Simulation summary

We ran PET-MAD-S 1.6 (machine-learned potential) on SnGeTe2 (space group C2/m) (-0.75% biaxial strain in the (100) plane) and found that its average volume per atom is 29.6 Å^3/atom. We ran HSE06@PBE on BiNa2SbO6 (space group No. 146) ((0001) plane strained biaxially by +2%) and found that its calculated direct band gap is 2.694 eV. We ran PET-OMAD-S (machine-learned potential) on InBSb2 (space group P-4m2) (-2% biaxial strain in the (001) plane) and found that its lowest optical phonon frequency at Γ (imaginary shown as negative) is 75.94 1/cm. We ran HSE06@PBE on Al2YLaO6 (space group No. 44) and found that its calculated direct band gap is 6.085 eV. When Co9MoTa2 (space group No. 166) is calculated with EAM (force field), the bulk modulus B0 is 199 GPa. We ran PBE on CSi3 (space group No. 156) and found that its density of states within about 0.2 eV of the Fermi energy is 0.240 states/eV per atom and its mean carrier speed at the Fermi energy is 5.398 10⁵ m/s. When AsF5 (space group No. 87) ((001) plane strained biaxially by -1.6%) is calculated with PBE+D3(BJ), the c is 3.860 angstrom, the density is 3.536 g cm⁻³, the mean distance to the closest neighbouring atom is 1.761 angstrom, the d_min(As–first shell) is 1.727 angstrom, the longest center-to-vertex distance in the As coordination polyhedron is 1.930 angstrom and the out-of-plane strain ε⊥ for the (001) orientation is 0.114 %. We ran LDA on Pb2FeNbO6 (space group P4/mmm) (on the lattice of Ba2FeNbO6) and found that its magnetization M is 0.36 μB per atom. We ran GLLB-SC on 19H-SiC and found that its calculated direct band gap is 4.417 eV. Experimentally, SiC (3C, F-43m) has a smallest direct gap of 6.0 eV (298 K). We ran optB86b-vdW on GaBAsSb (space group R3m) and found that its hole effective mass mh* harmonically averaged over directions is 0.136 m_e. When 2H-WSe2 (space group P63/mmc) (+3.6% biaxial strain in the (0001) plane, other dimensions held) is calculated with PBE+D3(BJ) (remark: doubtful), the static εr is 13.4. Experiment gives unstrained WSe2 (P63/mmc) a static permittivity of 9 (along c). When SnZnS2 (space group No. 99) is calculated with rev-vdW-DF2, the density is 4.585 g cm⁻³, the mean distance to the closest neighbouring atom is 2.509 angstrom, the a-axis lattice constant is 4.819 angstrom and the ⟨d⟩ from the Zn site to its 4 NNs is 2.414 angstrom. We ran HSE06 on ordered Sn1.5Ge1.5N4 (space group No. 166) and found that its calculated direct band gap is 2.183 eV. We ran PBEsol on orthorhombic tridymite (SiO2) (space group C2221) (+0.75% uniaxial strain along [100]) and found that its average volume per atom is 15.6 Å^3/atom. Measurements on unstrained SiO2 (C2221) find a volume of 15.08 Å³/atom (diffraction). We ran rigid-ion Morse (force field) on Ba3MgSn4O12 (space group Pmm2) and found that its lowest optical phonon frequency at Γ (imaginary shown as negative) is -129.3 1/cm. We ran PBEsol on Mg2YVO6 (space group Cc) (remark: doubtful: it includes the strain energy of another functional's geometry) and found that its formation energy per atom is -2.71 eV atom⁻¹. We ran PBE0 on cubic NbLuPb2O6 and found that its calculated direct band gap is 4.538 eV. We ran PBE on In2Sc2YN5 (space group No. 44) (uniaxial strain ε = +1% along [100]) and found that its average volume per atom is 12.9 Å^3/atom. When Ag3In2Sn (space group P4/mmm) (+2.25% uniaxial strain along [100]) is calculated with LDA, the average volume per atom is 19.7 Å^3/atom. We ran PET-OMat-S (machine-learned potential) on NiMnBa2O6 (space group No. 123) and found that its average volume per atom is 13.2 Å^3/atom. We ran PBEsol on ordered Hf0.25Zr0.25Ti0.5S2 (space group No. 25) and found that its formation energy per atom is -1.33 eV atom⁻¹. When VHfCo4Si4 (space group No. 65) is calculated with PBEsol, the calculated band gap is 0.00 eV. When PtVCSn (space group No. 156) (pressurized to 12 GPa) is calculated with PBE, the a-axis lattice constant is 3.194 angstrom, the c is 14.21 angstrom, the density is 9.964 g cm⁻³ and the mean distance to the closest neighbouring atom is 2.144 angstrom. When alpha-ThSi2 is calculated with PBEsol, the average volume per atom is 20.0 Å^3/atom. Experiment gives ThSi2 (I41/amd) a volume of 20.35 Å³/atom (diffraction).